First-principles data

crystal, symmetry, case, theory, volume [Å³ per atom], observed
CuAu-ordered InGaSb2, -, -, MACE-MPA-0 (machine-learned potential), 32.9, -
cubic K8Te3Se, Pm-3m, -, DFT (PBE), 44.6, -
cubic Mo3Pt, Pm-3m, -, EAM (force field), 16.6, Mo3Pt (Pm-3n): volume = 15.50 Å³/atom (diffraction)
orthorhombic PbTa2O6, Pnma, -0.8% [001] uniaxial strain, DFT (PBEsol), 13.3, -
tetragonal GaAlP2, P-4m2, biaxially strained by -0.8% in the (100) plane, DFT (PBEsol), 20.1, -
Hf3Si3N8, P31c, -, DFT (PBEsol), 13.3, -
monoclinic Ge6SSe2Te3, C2/m, -, DFT (PBE), 24.4, -
MnPt2CoB2, Cm, +2.4% biaxial strain in the (001) plane, SevenNet-l3i5 (machine-learned potential), 11.3, -
Al2PAs, R3m, -, MS2, 21.7, -
tetragonal SbGa2AlN4, P-42m, -, DFT (PBE), 13.3, -
monoclinic Si4N4SO, Cm, -, DFT (PBE), 12.8, -
trigonal NbMoS2Se2, P3m1, biaxially strained by -1.6% in the (0001) plane, GFN1-xTB (tight binding), 17.4, -
rhombohedral InGa2AlO6, R3, biaxially strained by +1% in the (0001) plane, SevenNet-0 (machine-learned potential), 10.5, -
cubic CoSi, Fm-3m, -, GFN1-xTB (tight binding), 13.0, -
trigonal Pt2Al3, P-3m1, -, MEAM (force field), 16.2, -
monoclinic MnFe4Ni11, Cm, -, SevenNet-0 (machine-learned potential), 11.1, -